First-principles data

1. MgSbO2F [P2_1/m], uniaxially strained by -2% along [001]: vdW-DF calculated lowest direct band-gap energy E_dir 3.707 eV
2. Ba4CaTe5 [I4/mmm]: HSE06 calculated lowest direct band-gap energy E_dir 2.272 eV
3. Y2ZnGeO6 [R3]: HISS+SOC calculated lowest direct band-gap energy E_dir 6.502 eV, G_Hill 69.11 GPa, Hill-averaged Young's modulus 177.6 GPa, C11 318.7 GPa, C12 161.9 GPa, C13 72.58 GPa
4. SrCaHf2N4 [P4mm], biaxially strained by +0.8% in the (001) plane: LC-ωPBE calculated lowest direct band-gap energy E_dir 7.663 eV
5. silica [I4/m]: GW (G₀W₀@r2SCAN) calculated lowest direct band-gap energy E_dir 9.690 eV [experiment: SiO2 (P42/mnm): optical gap = 8.75 eV (single crystal, 290 K, optical absorption threshold)]
6. Li4SrAs2 [R-3m]: r2SCAN+SOC calculated lowest direct band-gap energy E_dir 1.885 eV
7. HfPt2S2Se4 [P3m1]: rVV10 (remark: doubtful: the gap is so narrow that the bands may be crossed or inverted) calculated lowest direct band-gap energy E_dir 0.784 eV
8. SrZn2P2 [I4/mmm]: rSCAN calculated lowest direct band-gap energy E_dir 0.963 eV [experiment: SrZn2P2 (P-3m1): smallest direct gap = 1.89 eV (powder, diffuse reflectance)]
9. GaAl2P2As [Imm2]: MVS calculated lowest direct band-gap energy E_dir 2.366 eV
10. calcium telluride [P6_3/mmc], at 1.5 GPa, starting from the wurtzite structure: QSGW calculated lowest direct band-gap energy E_dir 4.155 eV
11. MgGa2TiO6 [R3], cell parameters taken from MgAl2TiO6: HSE06 calculated lowest direct band-gap energy E_dir 5.489 eV
12. Ca3SSe2 [Immm]: evGW0@PBEsol calculated lowest direct band-gap energy E_dir 4.487 eV